CsNaMoO4 in F-43m
functional: HSE06
calculated bandgap: 5.70 eV

Al2W3N6 in P63/mcm
functional: HSE06
calculated bandgap: 0.89 eV

SbAsSe3 in P21/c
functional: HSE06+D3
calculated bandgap: 1.34 eV

BaNb2O4 in P212121
functional: HSE06
calculated bandgap: 1.45 eV

Ruddlesden–Popper K2SrTa2O7
functional: HSE06
calculated bandgap: 3.61 eV
experiment: optical gap = 3.8 eV (roughly, at an unstated temperature, by diffuse reflectance, on a powder)

arsenic(III) telluride in Cm
functional: r2SCAN+rVV10
calculated bandgap: 0.39 eV
experiment: As2Te3 (amorphous): optical gap = 0.83 eV (298 K, Tauc gap)

fergusonite lanthanum niobate
functional: HSE06
calculated bandgap: 5.37 eV
experiment: optical gap = 4.35 eV (from a fit that allows for excitons, at an unstated temperature, by diffuse reflectance, on a powder)

K4CuCl5 in P2/c
functional: r2SCAN
calculated bandgap: 3.50 eV

Y2GeWO8 in I-4m2
functional: HSE06
calculated bandgap: 4.29 eV

Ni11Fe2O14 in P-1
functional: HSE06
calculated bandgap: 3.32 eV

Si7Se4S10 in Ibam
functional: HSE06
calculated bandgap: 3.11 eV

GdBi4CrGe6Te15 in P3
functional: HSE06
calculated bandgap: 0.80 eV

LiNb12C9O6 in C2/m
functional: r2SCAN
calculated bandgap: 0.00 eV

Rb5AgRh4I18 in P3m1
functional: HSE06
calculated bandgap: 0.61 eV

MgThN2 in R-3m
functional: HSE06
calculated bandgap: 2.39 eV

NbReO6 in R3m
functional: HSEsol
calculated bandgap: 2.82 eV

ScAl3C3 in P63/mmc
functional: r2SCANh
calculated bandgap: 0.79 eV

Ca2ZnAl2Si3 in P3m1
functional: r2SCAN
calculated bandgap: 0.00 eV

Ca2SnON2 in P-3m1
functional: HSE06
calculated bandgap: 3.36 eV

holmium oxytelluride in I4/mmm
functional: HSE06
remark: 4f levels left out
calculated bandgap: 1.60 eV

Ti2Fe4GeSi in P4/mmm
functional: evGW0
calculated bandgap: 0.73 eV

Li4Ca4Si2S5 in P-3m1
functional: HSE06
calculated bandgap: 1.13 eV

K2GaIO6 in Fm-3m
functional: HSE06
calculated bandgap: 0.45 eV

CaLa2O3(CO3) in P-62m
functional: r2SCAN
calculated bandgap: 4.36 eV

Ag3Mg2TaO6 in C2/m
functional: HSE06
calculated bandgap: 2.93 eV

Ag8NbP7N16 in C2
functional: HSE06
calculated bandgap: 3.16 eV

Hf2(CN2)N2 in P-3m1
functional: HSE06
calculated bandgap: 3.54 eV

Al8P6Te3 in P3m1
functional: HSE06
calculated bandgap: 0.94 eV

Ca2Y2Mn2O9 in P321
functional: HSE06
calculated bandgap: 3.99 eV

Mg11GaSe8S4 in P1
functional: HSEsol
calculated bandgap: 1.56 eV

Ba12BiV7O30(O2) in Cm
functional: HSE06
calculated bandgap: 4.23 eV

HfV26N27 in P-6m2
functional: r2SCAN
calculated bandgap: 0.00 eV